When monoclinic Cd1 Mg2 S2 Se2 Zn1 (Cm, #8) is calculated with SevenNet-0 (machine-learned potential), the bulk modulus is 51 GPa.
We ran DFT-LDA on NiAs-type NbS ([11̄00] axis strained uniaxially by -2%) and found that its calculated band gap is 0.0 eV.
In the lab, unstrained In2O3 (cubic bixbyite, Ia-3) shows a highest zone-centre phonon of 636.2 cm⁻¹ (single crystal, 10 K, Raman spectroscopy). We ran r2SCAN+D4 on Rh2O3(II)-type In₂O₃ (ε = +1.5% along [010], all other strain components zero) (remark: without LO-TO splitting) and found that its highest zone-center phonon is 613 cm-1.
We ran r2SCAN+D3(BJ)-ATM on tetragonal Ba1 Ge3 Pd1 (I4mm, #107) ([110] axis strained uniaxially by -1%) and found that its volume is 21 Å³/atom.